Computed values

Formula  Symmetry  Theory  Mean atomic volume [Å^3/atom]  experiment
rhombohedral CrCuS2  R3m  DFT (PBEsol)  16  volume 16.35 Å³/atom (300 K, diffraction)
Ga5AlN6  P31m  DFT (PBE)  12  -
delta′-NNb  -  r2SCAN meta-GGA  11  volume 10.55 Å³/atom (diffraction)
monoclinic GeHfO4  P2_1/m  DFT (PBE)  12  GeHfO4 (I41/a): volume 10.34 Å³/atom (diffraction)
defect chalcopyrite In2Te4Zn  -  DFT (PBE)  35  -
TiPtSSe3  C2/m  DFT-LDA  20  -
monoclinic As2Ga3In3P4  Cm  DFT (PBEsol)  24  -
monoclinic C6Ge3Si2Sn  Cm  GFN1-xTB (tight binding)  12  -
monoclinic AuO4Sb  C2/c  DFT (PBE)  17  -
hexagonal BaTl2  P6_3/mmc  vdW-DF-C09  33  -
rhombohedral Pb3SSe4Sn2  R3m  DFT (PBEsol)  27  -
orthorhombic As2S3  Pnma  PBE+D3(BJ)  21  As2S3 (P21/c): volume 23.14 Å³/atom (diffraction)
cubic ordered Si0.625Ge0.375  P-43m  Tersoff (force field)  21  -
monoclinic O8Ti3V  Cm  SevenNet-0 (machine-learned potential)  12  -
tetragonal CaO6SrTi2  I-42m  r2SCAN meta-GGA  12  -
Au  Fm-3m  EAM (force field)  17  volume 16.96 Å³/atom (diffraction)
cotunnite HfO2  Pnma  r2SCAN meta-GGA  10  HfO2 (P21/c): volume 11.53 Å³/atom (diffraction)
monoclinic HgMg3O6Zn2  C2  DFT (PBEsol)  13  -
P-AuBr  -  rev-vdW-DF2  28  volume 28.02 Å³/atom (diffraction)
lacunar spinel GaMo4Se8  -  DFT (PBEsol)  20  volume 20.26 Å³/atom (diffraction)
orthorhombic IrO4Ti  Cmmm  DFT (PBEsol)  11  -
3C-CSi  F-43m  MS2  10  volume 10.35 Å³/atom (diffraction)
In3GaO6  R3  PET-MAD-S 1.6+D3(BJ) (machine-learned potential)  12  -
hexagonal FH2La  P6/mmm  r2SCAN meta-GGA  18  -
monoclinic AlInPSb  Cm  DFT-LDA  26  -
thortveitite (O7Sc2Si2)  C2/m  DFT (PBEsol)  12  volume 11.47 Å³/atom (diffraction)
chalcopyrite AgGaSe2  I-42d  CHGNet 0.3.0 (machine-learned potential)  26  volume 24.26 Å³/atom (diffraction)
Sn2GeSi5  Cm  GFN1-xTB (tight binding)  24  -
inverse Heusler AlCoMn2  F-43m  MACE-MPA-0 (machine-learned potential)  12  -
orthorhombic GeO8SiSnZr  Imm2  MACE-MPA-0 (machine-learned potential)  11  -
orthorhombic AlIn2P2Sb  Imm2  DFT (PBE)  27  -
orthorhombic ordered Sn0.75Ge0.25O2  Immm  DFT (PBEsol)  11  -